Computed values

Within DFT-PBEsol, D019 Fe3Sn (P63/mmc) (spins ferromagnetic) is found to have a mean density of states in a window of roughly ±0.2 eV centred on EF of 0.658 states/eV per atom, a spin polarization near EF of -1.19 % and a maximum local spin moment of 2.291 Bohr magnetons. In the lab, Fe3Sn (P63/mmc) shows an ordered moment of 2.27 μB (single crystal, for Fe, 2 K, SQUID saturation magnetisation per Fe).
Within DFT (LDA), MoN (P-62m) (on the lattice of TaN) is found to have a mean density of states in a window of roughly ±0.2 eV centred on EF of 0.937 states/eV per atom.